First-principles data

Q: What does DFT (PBE) give for AlBNP in P3m1 (-0.5% uniaxial strain along [11-20])?
A: The V/N is 11.6 Å^3/atom.

When GaAs (F-43m) is measured, the volume is 22.59 Å³/atom (diffraction).
Q: What does r2SCAN meta-GGA give for zinc blende GaAs?
A: The V/N is 22.8 Å^3/atom.